Computed values

Formula & Symmetry & System & measured & Functional & Computed band gap [eV] \\
\hline
D03 Fe$_3$Ge & - & - & - & MS2 & 0.00 \\
hexagonal CsBrCl$_2$ (caesium dichlorobromide) & P6$_3$/mmc, No. 194 & under biaxial strain of +1% in the (0001) plane & - & vdW-DF & 2.20 \\
tetragonal Bi$_2$Ca$_5$O$_2$ & P4/mmm, No. 123 & - & - & TPSSh & 1.27 \\
quartz (silicon dioxide) & P3$_1$21, No. 152 & - & band gap 9.0 eV (quartz, approximate) & HSE06@PBE & 7.80 \\
monoclinic Cu$_3$AsS$_3$Se & Cm, No. 8 & under biaxial strain of -0.75% in the (010) plane & - & MS-PBEl & 0.00 \\
tetragonal AlFe$_3$Mn$_2$ & P4/mmm, No. 123 & - & - & OFR2 & 0.00 \\
1T-TiS2 & P-3m1 & +2% uniaxial strain along [0001] & unstrained TiS2 (C6 (CdI2 type), P-3m1): optical gap 0.7 eV (298 K, near-stoichiometric, slightly Ti-rich) & rev-vdW-DF2 & 0.00 \\
Nb2SnSe6 & C2/m & - & - & DFT-LDA & 0.00 \\
CuFeS2 & P-4m2 & on the lattice of CuAlS2 & unstrained CuFeS2 (I-42d): band gap 0.53 eV & DFT (PBEsol) & 0.00 \\
triclinic C$_{18}$H$_{12}$N$_2$Se$_2$ & P$\bar{1}$, No. 2 & 2 GPa & - & HSE06+D3(BJ) & 0.00 \\
orthorhombic SnAg$_2$S$_2$Te & Cmc2$_1$, No. 36 & ε_[100] = +1.5%, uniaxial & - & r2SCAN meta-GGA & 0.49 \\
cubic SnPtCd & F$\bar{4}$3m, No. 216 & using the MgPtSn cell parameters & - & HSE06 hybrid DFT & 0.00 \\
tetragonal Hg$_4$CoY$_5$ & P4/mmm, No. 123 & 1 GPa & - & HSE03 & 0.00 \\
In2CoNiSn2 & R3m & -0.8% biaxial strain in the (11-20) plane & - & r2SCAN-L & 0.00 \\
monoclinic Al$_4$GaSc$_3$N$_8$ & Cm, No. 8 & under biaxial strain of +2% in the (010) plane & - & GW (G0W0@r2SCAN) & 4.20 \\
cubic NiTa & Pm$\bar{3}$m, No. 221 & - & - & PBEsol+DMFT & 0.00 \\
orthorhombic PbO (lead monoxide) & Pnma, No. 62 & - & PbO (α, P4/nmm): band gap 1.96 eV (direct) & HSE06 hybrid DFT & 2.53 \\
orthorhombic Mg$_4$CaBaAs$_4$ & Cmmm, No. 65 & - & - & CAM-B3LYP & 3.45 \\
hexagonal Al$_3$Zn$_2$NiY$_3$ & P$\bar{6}$2m, No. 189 & ε_[0001] = +1%, uniaxial & - & HSE06 hybrid DFT & 0.00 \\
BaPb2Sc4O9 & R-3m & - & - & RS-DDH & 3.48 \\
triclinic Al$_2$Rb$_2$Se$_3$S & P1, No. 1 & 1 GPa & - & PBEsol+D3(BJ) & 2.87 \\
tetragonal MgPd$_2$Y$_3$ & P4/mmm, No. 123 & - & - & DFT (PBEsol) & 0.00 \\
Y6IrO12 & R-3 & +4.5% uniaxial strain along [0001] & - & r2SCAN meta-GGA & 1.00 \\
SnSi2O6 & C222 & - & - & DFT-LDA & 3.22 \\
tetragonal Rb$_2$GeClBr$_5$ & I4mm, No. 107 & using the Cs$_2$GeClBr$_5$ cell parameters & - & HSE06 hybrid DFT & 2.29 \\
ZrSi2 & Cmcm & at 20 GPa & ZrSi2 (Cmcm) at ambient pressure: band gap 0 eV (metallic, no gap) & DFT (PBEsol) & 0.00 \\
rhombohedral Al$_3$Rh$_4$Sc & R$\bar{3}$m, No. 166 & - & - & HISS & 0.00 \\
monoclinic NbTaScYO$_8$ & P2, No. 3 & - & - & DFT (PBEsol) & 3.66 \\
monoclinic Ga$_7$P$_2$As$_3$Sb$_2$ & Cm, No. 8 & 1 GPa & - & WC & 0.15 \\
orthorhombic Li$_2$RbCsBr$_4$ & Imm2, No. 44 & sheared by +3.6% between the [100] and [010] axes & - & HSE06 hybrid DFT & 5.31 \\
tetragonal Au$_2$Ni$_6$La$_4$SiGe$_7$ & I$\bar{4}$2m, No. 121 & under biaxial strain of -1% in the (001) plane & - & DFT (PBEsol) & 0.00 \\
tetragonal Pd$_5$YSe & P4/mmm, No. 123 & using the YPd$_5$Te cell parameters & - & HSE06 hybrid DFT & 0.00 \\